r²SCAN predicts that zinc-blende BeS (space group F-43m) has a r2SCAN Boltzmann-transport lattice thermal conductivity κ<sub>l</sub> along the best-conducting direction at 300 K of 149.78 W/(m·K). r²SCAN+rVV10 predicts that monoclinic Te<sub>2</sub>Se (space group C2) (temperature: 300) has a r2SCAN Boltzmann-transport lattice thermal conductivity κ<sub>l</sub> along the best-conducting direction at 300 K of 2.88 W/(m·K), a r2SCAN-BTE orientationally averaged lattice thermal conductivity at 300 K in the isotopically pure limit of 1.83 W/(m·K), a four-phonon (4ph) share of scattering among the phonons responsible for heat transport at 300 K from the Peierls–Boltzmann equation in r2SCAN of 7.0 %, a phonon mean free path at 50% cumulative lattice thermal conductivity at 300 K (BTE, r2SCAN) of 20.3 nm, a BTE-calculated LTC along the a axis at 300 K using r2SCAN of 1.55 W/(m·K) and a κ<sub>lat</sub>,b (300 K, BTE, r2SCAN) of 1.02 W/(m·K). r²SCAN+rVV10 gives tetragonal CuGaGe<sub>2</sub>P<sub>4</sub> (space group P-42m) (temperature: 300) a r2SCAN Boltzmann-transport lattice thermal conductivity κ<sub>l</sub> along the best-conducting direction at 300 K of 61.38 W/(m·K), a r2SCAN-BTE orientationally averaged lattice thermal conductivity at 300 K in the isotopically pure limit of 66.62 W/(m·K), a four-phonon (4ph) share of scattering among the phonons responsible for heat transport at 300 K from the Peierls–Boltzmann equation in r2SCAN of 11.0 %, a phonon mean free path at 50% cumulative lattice thermal conductivity at 300 K (BTE, r2SCAN) of 416.2 nm, a BTE-calculated LTC along the a axis at 300 K using r2SCAN of 61.38 W/(m·K) and a κ<sub>lat</sub>,b (300 K, BTE, r2SCAN) of 61.38 W/(m·K). r²SCAN+rVV10 predicts that tetragonal ZnSiAs<sub>2</sub> (space group P-42c) (temperature: 300) has a r2SCAN Boltzmann-transport lattice thermal conductivity κ<sub>l</sub> along the best-conducting direction at 300 K of 21.70 W/(m·K), a r2SCAN-BTE orientationally averaged lattice thermal conductivity at 300 K in the isotopically pure limit of 22.42 W/(m·K), a four-phonon (4ph) share of scattering among the phonons responsible for heat transport at 300 K from the Peierls–Boltzmann equation in r2SCAN of 9.6 %, a phonon mean free path at 50% cumulative lattice thermal conductivity at 300 K (BTE, r2SCAN) of 289.3 nm, a BTE-calculated LTC along the a axis at 300 K using r2SCAN of 21.70 W/(m·K) and a κ<sub>lat</sub>,b (300 K, BTE, r2SCAN) of 21.70 W/(m·K). When ZnSiAs2 (I-42d) is measured, the thermal conductivity is 14 W/(m K) (300 K). r²SCAN predicts that monoclinic Ca<sub>4</sub>LaBiTa<sub>2</sub>O<sub>12</sub> (space group P2<sub>1</sub>) has a r2SCAN Boltzmann-transport lattice thermal conductivity κ<sub>l</sub> along the best-conducting direction at 300 K of 2.18 W/(m·K). r²SCAN+rVV10 gives cubic NdRhTe (neodymium rhodium telluride) (space group F-43m) (temperature: 300) a r2SCAN Boltzmann-transport lattice thermal conductivity κ<sub>l</sub> along the best-conducting direction at 300 K of 3.80 W/(m·K), a r2SCAN-BTE orientationally averaged lattice thermal conductivity at 300 K in the isotopically pure limit of 3.86 W/(m·K), a four-phonon contribution to the total scattering rate of heat-carrying phonons at 300 K (dispersion-corrected r2SCAN) of 12 %, a phonon mean free path at 50% cumulative lattice thermal conductivity at 300 K (BTE, r2SCAN) of 16.9 nm, a BTE-calculated LTC along the a axis at 300 K using r2SCAN of 3.80 W/(m·K) and a κ<sub>lat</sub>,b (300 K, BTE, r2SCAN) of 3.80 W/(m·K). r²SCAN predicts that tetragonal BaMg<sub>6</sub>Si<sub>2</sub>As<sub>2</sub> (space group I4/mmm) (temperature: 300) has a r2SCAN Boltzmann-transport lattice thermal conductivity κ<sub>l</sub> along the best-conducting direction at 300 K of 2.86 W/(m·K), a r2SCAN-BTE orientationally averaged lattice thermal conductivity at 300 K in the isotopically pure limit of 2.21 W/(m·K), a four-phonon (4ph) share of scattering among the phonons responsible for heat transport at 300 K from the Peierls–Boltzmann equation in r2SCAN of 16.0 %, a phonon mean free path at 50% cumulative lattice thermal conductivity at 300 K (BTE, r2SCAN) of 4.1 nm, a BTE-calculated LTC along the a axis at 300 K using r2SCAN of 2.86 W/(m·K) and a κ<sub>lat</sub>,b (300 K, BTE, r2SCAN) of 2.86 W/(m·K). r²SCAN gives Rh2WO6 (space group P-31m) (temperature: 300) a r2SCAN Boltzmann-transport lattice thermal conductivity κ<sub>l</sub> along the best-conducting direction at 300 K of 32.56 W/(m·K), a r2SCAN-BTE orientationally averaged lattice thermal conductivity at 300 K in the isotopically pure limit of 31.18 W/(m·K), a four-phonon (4ph) share of scattering among the phonons responsible for heat transport at 300 K from the Peierls–Boltzmann equation in r2SCAN of 2.0 %, a phonon mean free path at 50% cumulative lattice thermal conductivity at 300 K (BTE, r2SCAN) of 87.4 nm, a BTE-calculated LTC along the a axis at 300 K using r2SCAN of 32.56 W/(m·K) and a κ<sub>lat</sub>,b (300 K, BTE, r2SCAN) of 32.56 W/(m·K). r²SCAN gives 6H-AlAs (space group P63mc) a r2SCAN Boltzmann-transport lattice thermal conductivity κ<sub>l</sub> along the best-conducting direction at 300 K of 80.95 W/(m·K). r²SCAN predicts that rhombohedral BeAlAsTe (space group R3m) (temperature: 300) has a r2SCAN Boltzmann-transport lattice thermal conductivity κ<sub>l</sub> along the best-conducting direction at 300 K of 60.52 W/(m·K), a r2SCAN-BTE orientationally averaged lattice thermal conductivity at 300 K in the isotopically pure limit of 64.64 W/(m·K), a four-phonon (4ph) share of scattering among the phonons responsible for heat transport at 300 K from the Peierls–Boltzmann equation in r2SCAN of 10.5 %, a phonon mean free path at 50% cumulative lattice thermal conductivity at 300 K (BTE, r2SCAN) of 175.7 nm, a BTE-calculated LTC along the a axis at 300 K using r2SCAN of 60.52 W/(m·K) and a κ<sub>lat</sub>,b (300 K, BTE, r2SCAN) of 60.52 W/(m·K). r²SCAN gives trigonal Zn<sub>4</sub>Ta<sub>2</sub>O<sub>9</sub> (zinc tantalum oxide) (space group P-3c1) a r2SCAN Boltzmann-transport lattice thermal conductivity κ<sub>l</sub> along the best-conducting direction at 300 K of 3.10 W/(m·K) and a ratio of lattice thermal conductivity to coefficient of linear thermal expansion at 300 K (r2SCAN) of 0.30 MW/m. r²SCAN+rVV10 predicts that orthorhombic InGa<sub>3</sub>Se<sub>4</sub> (indium gallium selenide) (space group Pnma) (temperature: 300) has a r2SCAN Boltzmann-transport lattice thermal conductivity κ<sub>l</sub> along the best-conducting direction at 300 K of 10.20 W/(m·K), a r2SCAN-BTE orientationally averaged lattice thermal conductivity at 300 K in the isotopically pure limit of 5.23 W/(m·K), a four-phonon (4ph) share of scattering among the phonons responsible for heat transport at 300 K from the Peierls–Boltzmann equation in r2SCAN of 8.0 %, a phonon mean free path at 50% cumulative lattice thermal conductivity at 300 K (BTE, r2SCAN) of 69.0 nm, a BTE-calculated LTC along the a axis at 300 K using r2SCAN of 2.61 W/(m·K) and a κ<sub>lat</sub>,b (300 K, BTE, r2SCAN) of 10.20 W/(m·K). r²SCAN+rVV10 predicts that rucklidgeite (PbBi<sub>2</sub>Te<sub>4</sub>) (temperature: 300) has a r2SCAN Boltzmann-transport lattice thermal conductivity κ<sub>l</sub> along the best-conducting direction at 300 K of 1.54 W/(m·K), a r2SCAN-BTE orientationally averaged lattice thermal conductivity at 300 K in the isotopically pure limit of 1.27 W/(m·K), a four-phonon (4ph) share of scattering among the phonons responsible for heat transport at 300 K from the Peierls–Boltzmann equation in r2SCAN of 9.9 %, a phonon mean free path at 50% cumulative lattice thermal conductivity at 300 K (BTE, r2SCAN) of 19.9 nm, a BTE-calculated LTC along the a axis at 300 K using r2SCAN of 1.54 W/(m·K) and a κ<sub>lat</sub>,b (300 K, BTE, r2SCAN) of 1.54 W/(m·K). r²SCAN gives rhombohedral intermetallic Ca<sub>7</sub>Sn<sub>2</sub>Bi<sub>2</sub> (space group R-3m) (temperature: 300) a r2SCAN Boltzmann-transport lattice thermal conductivity κ<sub>l</sub> along the best-conducting direction at 300 K of 1.79 W/(m·K), a r2SCAN-BTE orientationally averaged lattice thermal conductivity at 300 K in the isotopically pure limit of 1.65 W/(m·K), a four-phonon (4ph) share of scattering among the phonons responsible for heat transport at 300 K from the Peierls–Boltzmann equation in r2SCAN of 6.4 %, a phonon mean free path at 50% cumulative lattice thermal conductivity at 300 K (BTE, r2SCAN) of 16.2 nm, a BTE-calculated LTC along the a axis at 300 K using r2SCAN of 1.79 W/(m·K) and a κ<sub>lat</sub>,b (300 K, BTE, r2SCAN) of 1.79 W/(m·K). r²SCAN predicts that tetragonal MgMnTeO<sub>6</sub> (space group P4<sub>2</sub>nm) (temperature: 300) (remark: without scattering by spins) has a r2SCAN Boltzmann-transport lattice thermal conductivity κ<sub>l</sub> along the best-conducting direction at 300 K of 30.40 W/(m·K), a r2SCAN-BTE orientationally averaged lattice thermal conductivity at 300 K in the isotopically pure limit of 26.66 W/(m·K), a BTE-calculated LTC along the a axis at 300 K using r2SCAN of 23.71 W/(m·K), a κ<sub>lat</sub>,b (300 K, BTE, r2SCAN) of 23.71 W/(m·K) and a r2SCAN BTE lattice thermal conductivity along c at 300 K of 30.40 W/(m·K). r²SCAN gives CdCs3GaO4 (space group P212121, #19) (temperature: 300) a r2SCAN Boltzmann-transport lattice thermal conductivity κ<sub>l</sub> along the best-conducting direction at 300 K of 1.09 W/(m·K), a r2SCAN-BTE orientationally averaged lattice thermal conductivity at 300 K in the isotopically pure limit of 0.70 W/(m·K), a four-phonon (4ph) share of scattering among the phonons responsible for heat transport at 300 K from the Peierls–Boltzmann equation in r2SCAN of 18.0 %, a phonon mean free path at 50% cumulative lattice thermal conductivity at 300 K (BTE, r2SCAN) of 3.5 nm, a BTE-calculated LTC along the a axis at 300 K using r2SCAN of 0.50 W/(m·K) and a κ<sub>lat</sub>,b (300 K, BTE, r2SCAN) of 1.09 W/(m·K). r²SCAN predicts that Cu2BeSnSe4 (space group I-4) (temperature: 300) has a r2SCAN Boltzmann-transport lattice thermal conductivity κ<sub>l</sub> along the best-conducting direction at 300 K of 6.46 W/(m·K), a r2SCAN-BTE orientationally averaged lattice thermal conductivity at 300 K in the isotopically pure limit of 6.52 W/(m·K), a four-phonon (4ph) share of scattering among the phonons responsible for heat transport at 300 K from the Peierls–Boltzmann equation in r2SCAN of 13.7 %, a phonon mean free path at 50% cumulative lattice thermal conductivity at 300 K (BTE, r2SCAN) of 110.2 nm, a BTE-calculated LTC along the a axis at 300 K using r2SCAN of 6.46 W/(m·K) and a κ<sub>lat</sub>,b (300 K, BTE, r2SCAN) of 6.46 W/(m·K). r²SCAN gives magnesiochromite (MgCr<sub>2</sub>O<sub>4</sub>) (temperature: 300) (remark: without scattering by spins) a r2SCAN Boltzmann-transport lattice thermal conductivity κ<sub>l</sub> along the best-conducting direction at 300 K of 54.88 W/(m·K), a r2SCAN-BTE orientationally averaged lattice thermal conductivity at 300 K in the isotopically pure limit of 55.87 W/(m·K), a BTE-calculated LTC along the a axis at 300 K using r2SCAN of 54.88 W/(m·K), a κ<sub>lat</sub>,b (300 K, BTE, r2SCAN) of 54.88 W/(m·K) and a r2SCAN BTE lattice thermal conductivity along c at 300 K of 54.88 W/(m·K). r²SCAN gives AgCuB2Se4 (space group P2221) a r2SCAN Boltzmann-transport lattice thermal conductivity κ<sub>l</sub> along the best-conducting direction at 300 K of 1.02 W/(m·K). r²SCAN predicts that monoclinic Rb<sub>2</sub>CuAl<sub>3</sub>Te<sub>6</sub> (rubidium copper aluminum telluride) (space group C2/c) (temperature: 300) has a r2SCAN Boltzmann-transport lattice thermal conductivity κ<sub>l</sub> along the best-conducting direction at 300 K of 0.58 W/(m·K), a r2SCAN-BTE orientationally averaged lattice thermal conductivity at 300 K in the isotopically pure limit of 0.46 W/(m·K), a four-phonon (4ph) share of scattering among the phonons responsible for heat transport at 300 K from the Peierls–Boltzmann equation in r2SCAN of 25.6 %, a phonon mean free path at 50% cumulative lattice thermal conductivity at 300 K (BTE, r2SCAN) of 4.3 nm, a BTE-calculated LTC along the a axis at 300 K using r2SCAN of 0.58 W/(m·K) and a κ<sub>lat</sub>,b (300 K, BTE, r2SCAN) of 0.50 W/(m·K). r²SCAN predicts that ZnTiN2 (space group P-4m2) (temperature: 300, grain: 20) has a r2SCAN Boltzmann-transport lattice thermal conductivity κ<sub>l</sub> along the best-conducting direction at 300 K of 44.25 W/(m·K), a r2SCAN-BTE orientationally averaged lattice thermal conductivity at 300 K in the isotopically pure limit of 41.62 W/(m·K), a four-phonon (4ph) share of scattering among the phonons responsible for heat transport at 300 K from the Peierls–Boltzmann equation in r2SCAN of 4.7 %, a phonon mean free path at 50% cumulative lattice thermal conductivity at 300 K (BTE, r2SCAN) of 151.6 nm, a BTE-calculated LTC along the a axis at 300 K using r2SCAN of 44.25 W/(m·K) and a κ<sub>lat</sub>,b (300 K, BTE, r2SCAN) of 44.25 W/(m·K). r²SCAN gives titanite-type CaAlSiO<sub>4</sub>F a r2SCAN Boltzmann-transport lattice thermal conductivity κ<sub>l</sub> along the best-conducting direction at 300 K of 9.38 W/(m·K). r²SCAN gives BeGa2O4 (space group P21/m) (temperature: 300) a r2SCAN Boltzmann-transport lattice thermal conductivity κ<sub>l</sub> along the best-conducting direction at 300 K of 35.28 W/(m·K), a r2SCAN-BTE orientationally averaged lattice thermal conductivity at 300 K in the isotopically pure limit of 21.71 W/(m·K), a four-phonon (4ph) share of scattering among the phonons responsible for heat transport at 300 K from the Peierls–Boltzmann equation in r2SCAN of 7.6 %, a phonon mean free path at 50% cumulative lattice thermal conductivity at 300 K (BTE, r2SCAN) of 40.7 nm, a BTE-calculated LTC along the a axis at 300 K using r2SCAN of 15.28 W/(m·K) and a κ<sub>lat</sub>,b (300 K, BTE, r2SCAN) of 35.28 W/(m·K). r²SCAN gives Os8Ga4Sn3Ge6 (space group C2/c) (temperature: 300) a r2SCAN Boltzmann-transport lattice thermal conductivity κ<sub>l</sub> along the best-conducting direction at 300 K of 0.94 W/(m·K), a r2SCAN-BTE orientationally averaged lattice thermal conductivity at 300 K in the isotopically pure limit of 0.88 W/(m·K), a four-phonon (4ph) share of scattering among the phonons responsible for heat transport at 300 K from the Peierls–Boltzmann equation in r2SCAN of 19.5 %, a phonon mean free path at 50% cumulative lattice thermal conductivity at 300 K (BTE, r2SCAN) of 3.4 nm, a BTE-calculated LTC along the a axis at 300 K using r2SCAN of 0.82 W/(m·K) and a κ<sub>lat</sub>,b (300 K, BTE, r2SCAN) of 0.94 W/(m·K).